Simulation summary

## TiCo2Sn (P4/mmm), (001) in-plane biaxial strain of +0.5%
r2SCAN results
remark: without LO-TO splitting
top zone-centre optical mode: 310 cm^-1

## SrMnCdP (P4/nmm), on the lattice of SrMnZnP
r2SCAN results
mean nearest-neighbor separation: 2.570 Å
avg. NN distance at the Cd site (4 neighbors): 2.639 Å

## C49 HfGe2, +1.5% uniaxial strain parallel to [100]
PET-OMAD-S (machine-learned potential) results
strain energy E_s: 1.588 meV atom⁻¹
uniaxial stress (tension positive): 1.940 GPa

## ZrTi3V8N4 (I4mm)
BEEF-vdW results
average DOS within approximately ±0.4 eV of the Fermi level: 0.859 states/eV per atom

## Fe3Cu5 (P2/m), under 8 GPa pressure
HSE06 results
net magnetic moment μ: 0.00 μ_B/atom

## C8O4S2 (Pnnm), on the lattice of C8O4Se2
PBEsol results
remark: doubtful
effective mass of electrons: 3.09 mₑ

## BaLaCuS2Te (Cmcm)
SCAN0 results
calculated E_g^dir: 2.475 eV

## tetragonal MnRh2Sb
r2SCAN results
remark: without LO-TO splitting
top zone-centre optical mode: 213 cm^-1

## ZrSiS4 (I4_1/a)
r2SCAN results
harmonic mean of the directional hole effective masses: 0.586 mₑ

## CsGeO (I4/mmm)
MACE-MPA-0 (machine-learned potential) results
remark: doubtful: it relaxed to a cell whose proportions differ from the given one's by over 8%
formation energy per atom: -0.95 eV atom⁻¹

## In2S (C2/m)
PBEsol results
remark: doubtful
average DOS within approximately ±0.2 eV of the Fermi level: 0.221 states/eV per atom

## ZrTiSe2Te2 (P-3m1)
r²SCAN+rVV10 results
lattice parameter a: 3.760 Å
c: 12.80 Å
crystallographic density D_x: 5.849 g/cm^3
mean nearest-neighbor separation: 2.738 Å

## CaCo2Ga2 (I4/mmm)
PBEsol results
formation energy per atom: -0.27 eV atom⁻¹

## Cs2Sr2AsSb (P4mm)
SCAN+rVV10 results
effective mass of electrons: 0.25 mₑ

## SiGe4C3 (I-42m)
LDA results
calculated E_g^dir: 0.371 eV

## CsRbBa2P2 (P-4m2)
PET-OMat-S (machine-learned potential) results
elastic tensor component C11: 30.32 GPa
elastic tensor component C12: 26.14 GPa
elastic tensor component C13: 13.36 GPa
elastic tensor component C33: 42.59 GPa
elastic tensor component C44: 0.25 GPa

## Co6N (P-31m), in the ferromagnetic phase
PBEsol results
net magnetic moment μ: 1.14 μ_B/atom

## Hf2Co2Cu (P4/mbm)
PBEsol results
volume: 14.7 Å³/atom

## TaNb4CrC3 (Cm)
SevenNet-0 (machine-learned potential) results
softest optical mode frequency at q = 0 (negative if unstable): 110.7 cm^-1

## Zr2V2Ge3 (C2/m)
PET-OMAD-S (machine-learned potential) results
volume: 16.6 Å³/atom

## CrSe (I-4m2)
HSE06 results
remark: doubtful
calculated energy gap: 0.28 eV

## V2Al (Cmcm)
PBEsol results
formation energy per atom: -0.14 eV atom⁻¹

## BaZrO3 (I4/mcm), +2.25% [100]/[001] shear strain
DD-r²SCANH results
calculated energy gap: 5.50 eV
expt.: unstrained BaZrO3 (cubic perovskite, Pm-3m): band gap 4.74 eV (UV-visible transmittance)

## Ba2MnP2O8 (C2/m)
HISS results
calculated energy gap: 4.51 eV